rhombohedral Ba2AuO2F (R-3m)
functional: PBEsol+D3
volume: 21.7 Å³/atom

orthorhombic Na2PtP2 (Cmcm)
functional: r2SCAN
volume: 21.2 Å³/atom

tetragonal SrSiN2 (I-42d)
functional: HSE06
volume: 13.1 Å³/atom
measured: SrSiN2 (P21/c): volume 13.81 Å³/atom (diffraction)

rhombohedral AuAlS2 (R-3m)
functional: PET-OMat-S+D3(BJ) (machine-learned potential)
volume: 19.0 Å³/atom

trigonal Sr3Cu2Mg2P4 (P-3m1)
functional: OFR2
volume: 21.3 Å³/atom

monoclinic InGa3NAs3 (Pm), +1% biaxial strain in the (010) plane
functional: HSEsol
volume: 20.4 Å³/atom

Heusler ZrRu2Sn, +1% biaxial strain in the (001) plane
functional: r2SCAN
volume: 16.9 Å³/atom

trigonal Ti3S2Se4 (P3m1), +0.5% biaxial strain in the (0001) plane
functional: optB88-vdW
volume: 21.8 Å³/atom

rhombohedral cesium hexafluoroaurate (R-3), -1% biaxial strain in the (10-10) plane
functional: SevenNet-l3i5 (machine-learned potential)
volume: 19.1 Å³/atom

cubic calcium telluride (Pm-3m)
functional: rVV10
volume: 30.5 Å³/atom
measured: CaTe (Fm-3m): volume 31.93 Å³/atom (diffraction)

trigonal RbKZn2Sb2 (P-3m1)
functional: PET-OMAD-S (machine-learned potential)
volume: 31.5 Å³/atom

trigonal CV2 (P-3m1), +2.4% uniaxial strain along [11-20]
functional: GFN1-xTB (tight binding)
volume: 10.9 Å³/atom
measured: unstrained CV2 (Pbcn): volume 10.99 Å³/atom (diffraction)

orthorhombic Nb5Si (Cmmm)
functional: PBEsol
volume: 16.8 Å³/atom

monoclinic Zn3Si2GeP6 (C2)
functional: PBEsol
volume: 19.0 Å³/atom

monoclinic MgCd2STe2 (C2)
functional: HSE06
remark: doubtful
volume: 27.8 Å³/atom

trigonal HfTaGaC (P-3m1), -1% biaxial strain in the (11-20) plane
functional: PBEsol
volume: 14.7 Å³/atom

Ta2O5 (Pmmn), -0.8% biaxial strain in the (100) plane
functional: PBEsol
volume: 13.6 Å³/atom
measured: unstrained Ta2O5 (Pmmm): volume 12.73 Å³/atom (diffraction)

monoclinic CsK2Ac3Te6 (C2/m)
functional: HISS+SOC
volume: 43.4 Å³/atom

hexagonal CaHOBr (P63mc)
functional: HSEsol+SOC
volume: 16.8 Å³/atom

orthorhombic GeZr3C3Sn (Amm2)
functional: PBEsol
volume: 18.5 Å³/atom

monoclinic Ta8ZrNb3 (C2/m)
functional: PET-OMAD-S (machine-learned potential)
volume: 17.9 Å³/atom

monoclinic RbLiCd3O4 (Cm)
functional: PBEsol
volume: 15.3 Å³/atom

cubic antiperovskite Sr3GeO (Pm-3m)
functional: PBEsol
volume: 25.0 Å³/atom
measured: Sr3GeO (Pnma): volume 25.73 Å³/atom (diffraction)

trigonal In2Ga2As3Sb (P3m1)
functional: PBEsol
volume: 26.9 Å³/atom